Task: estimate the r2SCAN+rVV10 result for orthorhombic LaTiSb3 (Pbcm, #57).
Answer: volume 27 Å³ per atom

Task: estimate the r2SCAN result for hexagonal NaTaS2 (P6_3/mmc, #194).
Answer: volume 18 Å³ per atom

Task: estimate the r2SCAN result for α-Cu2V2O7.
Answer: volume 13 Å³ per atom
As measured, Cu2V2O7 (Fdd2) has a volume of 12.67 Å³/atom (diffraction).

Task: estimate the r2SCAN result for CoGa6Ge2 (P-62m).
Answer: volume 17 Å³ per atom